Computed values

According to HSE06@PBE, rhombohedral Na2 Nb1 O6 Ta1 (space group R3) (+3% biaxial strain in the (0001) plane, other dimensions held) has a computed band gap of 4.52 eV. At the rev-vdW-DF2 level, ScNbO4 (space group P-4m2) shows a computed band gap of 1.80 eV. Measurements on ScNbO4 (monoclinic wolframite-type, P2/c) find a band gap of 4.8 eV (powder, UV-vis diffuse reflectance). At the PBE+D3(BJ) level, rhombohedral Ga4 S1 Se3 (space group R3m) (+0.8% biaxial strain in the (0001) plane) shows a computed band gap of 0.75 eV. According to GGA-PBEsol, tetragonal Cd4 Hg1 Se5 (space group I-4m2) (remark: doubtful: the gap is so narrow that the bands may be crossed or inverted) has a computed band gap of 0.14 eV. According to DFT-LDA, SnPbBr4 (space group P2/m) has a computed band gap of 1.81 eV. According to HSE06@PBE, Na3NbO8 (space group I-42m) has a computed band gap of 5.07 eV. According to r2SCAN0, orthorhombic LiGaO<sub>2</sub> (lithium gallium oxide) (space group Pna2<sub>1</sub>) has a computed band gap of 6.14 eV. Measurements on it find an optical gap of 5.6 eV (at an unstated temperature, on a sample made by ion exchange). At the WC level, orthorhombic Au2 In2 Sb1 Sn1 (space group Pmm2) shows a computed band gap of 0.00 eV.